{"compound": "Al3Se2S", "space_group": "No. 156", "method": "HSE06+D3(BJ)", "calculated band gap Eg [eV]": 1.8}
{"compound": "tetragonal SrSnO3", "space_group": "I4/mcm", "system": "at 6 GPa", "method": "hybrid DFT (HSE06)", "volume [Å^3/atom]": 13, "observed": "SrSnO3 (Pnma) at ambient pressure: volume 13.13 Å³/atom (diffraction)"}
{"compound": "WCo5", "space_group": "P-62m", "method": "DFT (PBEsol)", "magnetization M [μB/atom]": 0.6}
{"compound": "Zr5TaGe4", "space_group": "No. 83", "system": "biaxial ε∥ = +2%, (001) plane", "method": "GAM", "remark": "doubtful: the k-mesh, or the interpolation on it, may be too coarse", "average DOS within approximately ±0.2 eV of the Fermi level [states/eV per atom]": 0.578}
{"compound": "Zn5HgSe3Te3", "space_group": "No. 156", "system": "external pressure of 1.5 GPa", "method": "DFT (r2SCAN)", "calculated band gap Eg [eV]": 0.8}
{"compound": "TiAg6Al5", "space_group": "No. 65", "system": "biaxial ε∥ = +1%, (001) plane", "method": "DFT (r2SCAN)", "average DOS within approximately ±0.4 eV of the Fermi level [states/eV per atom]": 0.409, "energy relative to the unstrained structure [meV per atom]": 0.960, "mean biaxial stress (tension positive) [GPa]": 0.829}
{"compound": "AlSiSb", "space_group": "No. 156", "method": "MACE-MPA-0 (machine-learned potential)", "volume [Å^3/atom]": 27}
{"compound": "Cs5AgO2Te", "space_group": "P4/mmm", "method": "evGW0@r²SCAN", "calculated lowest direct bandgap [eV]": 2.375}
{"compound": "SrCaCu2F8", "space_group": "No. 97", "method": "DFT (PBEsol)", "maximum local spin moment [Bohr magnetons]": 0.705}
{"compound": "C13H6S12", "space_group": "No. 2", "method": "HSE06+D3(BJ)", "calculated band gap Eg [eV]": 1.7}
{"compound": "C12H16NiO2S8", "space_group": "P-1", "system": "at 2 GPa", "method": "vdW-DF3-opt2", "remark": "doubtful", "hole conductivity effective mass (directional harmonic mean) [mₑ]": 1.494}
{"compound": "MnFePdNi", "space_group": "No. 47", "method": "DFT (PBEsol)", "average DOS within approximately ±0.4 eV of the Fermi level [states/eV per atom]": 0.906, "maximum local spin moment [Bohr magnetons]": 3.172}
{"compound": "CH4N2Se", "space_group": "No. 129", "system": "external pressure of 2 GPa", "method": "rev-vdW-DF2", "volume [Å^3/atom]": 11}
{"compound": "MnFe5Tl4", "space_group": "No. 123", "method": "WC", "remark": "doubtful: it includes the strain energy of another functional's geometry", "ΔHf [eV atom⁻¹]": 0.5}
{"compound": "CsInSe2", "space_group": "No. 15", "method": "SOGGA", "hole conductivity effective mass (directional harmonic mean) [mₑ]": 1.087}
{"compound": "W2CoAl3", "space_group": "No. 166", "method": "DFT-LDA", "average DOS within approximately ±0.2 eV of the Fermi level [states/eV per atom]": 0.307}
{"compound": "LaLuCu2O5", "space_group": "No. 8", "system": "+3.6% uniaxial deformation along [010], cell otherwise fixed", "method": "DFT (PBEsol)", "average DOS within approximately ±0.2 eV of the Fermi level [states/eV per atom]": 0.309, "energy relative to the unstrained structure [meV per atom]": 11.90, "applied uniaxial stress (σ > 0 for tension) [GPa]": 8.374}
{"compound": "cubic caesium lead chloride", "space_group": "No. 221", "method": "GW (G₀W₀@PBE)", "calculated lowest direct bandgap [eV]": 3.429}
{"compound": "ordered Mg0.4Cd0.6S", "space_group": "No. 119", "method": "DFT (PBEsol)", "hole conductivity effective mass (directional harmonic mean) [mₑ]": 0.465}
{"compound": "ordered CdS0.75Te0.25", "space_group": "No. 65", "method": "hybrid DFT (HSE06)", "remark": "doubtful: it includes the strain energy of another functional's geometry", "ΔHf [eV atom⁻¹]": -0.5}
{"compound": "C4H11NO2Te", "space_group": "No. 31", "method": "r²SCAN+D3(BJ)", "remark": "doubtful", "volume [Å^3/atom]": 9}
{"compound": "MgBeZn2Se4", "space_group": "No. 39", "method": "DFT (r2SCAN)", "ΔHf [eV atom⁻¹]": -1.0}
{"compound": "Sc3RuIr2In3", "space_group": "P-62m", "method": "MS-PBEl", "remark": "doubtful", "average DOS within approximately ±0.2 eV of the Fermi level [states/eV per atom]": 0.806}
{"compound": "In4HgSe3", "space_group": "No. 13", "method": "DFT-LDA", "average DOS within approximately ±0.4 eV of the Fermi level [states/eV per atom]": 0.309}